{"formula": "ZrHfIn2Si2", "sg": "No. 164", "xc": "SevenNet-l3i5 (machine-learned potential)", "remark": "without LO-TO splitting", "highest-frequency Γ mode without LO–TO splitting [1/cm]": 220}
{"formula": "1T-platinum disulphide", "case": "in the unit cell of PtSe2", "xc": "HSE06+SOC", "calculated energy gap [eV]": 0.72, "experimental value": "unstrained PtS2 (P-3m1): band gap 0.7 eV (powder, quoted from Hulliger)"}